Simulation summary

Crystal & Symmetry & System & lab value & Functional & Remark & Result \\
\hline
GeSi3C3Sn & P3m1 & In substituting for Ge, 1 in 4 & - & PBE+D3(BJ) & - & electronic density of states near the Fermi level (within about 0.4 eV) 0.202 states/eV per atom \\
ordered GeSb$_{2}$Se$_{1.5}$Te$_{2.5}$ & - & neutral tellurium monovacancy (V$_\text{Te}$) (site 1 of 5) in a sheet, 28-atom host supercell & - & HSE06@PBE & - & theoretical largest spacing between adjacent energy levels near the Fermi level 0.478 eV; theoretical E$_{gap}$ (HOMO-LUMO) 0.478 eV \\
wurtzite BeTe & - & (11$\bar{2}$0)-oriented surface, t$_{film}$ = 12.0 Å & - & GGA-PBE & - & valence band maximum below the vacuum level 5.34 eV \\
Mn$_{2}$Fe$_{3}$ & C2/m, monoclinic & - & - & MEAM (force field) & - & wavenumber of the lowest-lying optical phonon at the Brillouin zone centre (negative if imaginary) 187.5 1/cm \\
TiSeTe & P$\bar{3}$m1, trigonal & neutral titanium monovacancy (V$_\text{Ti}$), biaxial ε$_{∥}$ = +1%, (0001) plane in the ordered lattice's basis, cell size 24 atoms & - & PBE+D3(BJ) & - & electronic density of states near the Fermi level (within about 0.4 eV) 0.621 states/eV per atom \\
Cs$_{2}$PbSnI$_{3}$Cl$_{3}$ & Pmmm, orthorhombic & - & - & TPSS & doubtful: it includes the strain energy of another functional's geometry & Cs$_{2}$PbSnCl$_{6}$–Cs$_{2}$PbSnI$_{6}$ mixing energy (P4/mmm endmembers as reference) 33.53 meV atom⁻¹ \\
La2Ir2I & P63/mmc & neutral Ir-on-I antisite, 30-atom cell, from the pure elements & - & GGA-PBE & - & ΔE$_{f}$ 3.02 eV \\
ZnGeAs$_{2}$ & R3m, rhombohedral & (11$\bar{2}$0)-oriented surface, t$_{film}$ = 8.0 Å & - & GGA-PBEsol & - & valence band maximum below the vacuum level 4.88 eV \\
PtPdSe$_{4}$ & P2$_{1}$/c, monoclinic & (010)-oriented surface, t$_{film}$ = 8.9 Å & - & GGA-PBEsol & - & valence band maximum below the vacuum level 4.78 eV \\
W3TeS5 & Cm & - & - & rev-vdW-DF2 & - & CBM effective mass 0.57 m₀ \\
B2 ZrRu & Pm$\bar{3}$m, cubic & (110)-oriented surface, t$_{film}$ = 13.7 Å & - & r²SCAN & - & WF 4.16 eV \\
FeNiB & Ima2, orthorhombic & (010)-oriented surface, t$_{film}$ = 5.0 Å & - & GGA-PBEsol & - & specific surface energy 3.24 J/m² \\
AuBe5-type ZrNi$_{5}$ & - & molybdenum substitutional on zirconium (Mo$_\text{Zr}$), site fraction 1/4 & - & GGA-PBE & - & unit cell dimension a 6.662 Å; average nearest-neighbor distance at the 16-coordinate dopant site 2.739 Å; volume change per atom -1.880 % \\
PtCu$_{4}$ & Immm, orthorhombic & (001)-oriented surface, t$_{film}$ = 6.5 Å & - & GGA-PBEsol & - & specific surface energy 2.06 J/m² \\
Pb3CdSeSTe2 & P1 & - & - & PET-OMAD-S (machine-learned potential) & - & G$_{Hill}$ 20.04 GPa; Young's modulus (Voigt–Reuss–Hill average) 52.77 GPa; Γ-point frequency of the computational cell's topmost phonon branch 181.2 1/cm; Pb$_{3}$CdSe$_{2}$Te$_{2}$–Pb$_{3}$CdS$_{2}$Te$_{2}$ mixing energy (R$\bar{3}$m endmembers as reference) 1.319 meV atom⁻¹; Voigt-Reuss-Hill Poisson ratio ν$_{VRH}$ 0.316; longitudinal sound velocity v$_{l}$ (polycrystalline) 3.052 km/s \\
ordered Zn$_{0.5}$Cd$_{0.5}$GeAs$_{2}$ & I$\bar{4}$, tetragonal & - & - & GGA-PBE & - & Γ-point frequency of the computational cell's topmost phonon branch 249.6 1/cm; CdGeAs$_{2}$–ZnGeAs$_{2}$ mixing energy (I$\bar{4}$2d endmembers as reference) 9.077 meV atom⁻¹ \\
FeCoNi$_{2}$ & Pmmm, orthorhombic & - & - & EAM (force field) & - & wavenumber of the lowest-lying optical phonon at the Brillouin zone centre (negative if imaginary) 105.4 1/cm \\
W4S7Te & Cm & - & - & PBE+D3(BJ) & - & CBM effective mass 0.54 m₀ \\
ZnSiN2 & P3m1 & - & - & GGA-PBEsol & - & orientationally averaged effective hole mass (harmonic average) 0.638 m₀; G$_{Hill}$ 94.94 GPa; Young's modulus (Voigt–Reuss–Hill average) 243.3 GPa; C$_{11}$ 321.7 GPa; C$_{12}$ 126.7 GPa \\
NiAs-type VP & P63/mmc & - & volume 13.62 Å³/atom (diffraction) & GGA-PBEsol & - & average volume per atom 13.0 Å³/atom \\
ScAuGe & P63mc & neutral Au vacancy, 36-atom cell & - & GGA-PBE & - & average outward displacement of the defect's nearest neighbors -0.163 Å; max. displacement of host atoms 0.201 Å \\
MgZnCd2O4 & Pm & - & - & WC & - & orientationally averaged effective hole mass (harmonic average) 0.382 m₀; MgZn$_{3}$O$_{4}$–MgCd$_{3}$O$_{4}$ mixing energy (Pm endmembers as reference) 1.788 meV atom⁻¹ \\
Ge2Sc2Se5 & P-3m1 & sheet, 2 layers & - & rev-vdW-DF2 & - & average nearest-neighbor distance 2.720 Å; thickness between the outermost atoms 28.69 Å; average interlayer distance d 15.88 Å \\
HgSbTe$_{2}$ & P$\bar{6}$m2, hexagonal & (11$\bar{2}$0)-oriented surface, t$_{film}$ = 5.2 Å & - & MACE-MPA-0 (machine-learned potential) & - & specific surface energy 0.05 J/m² \\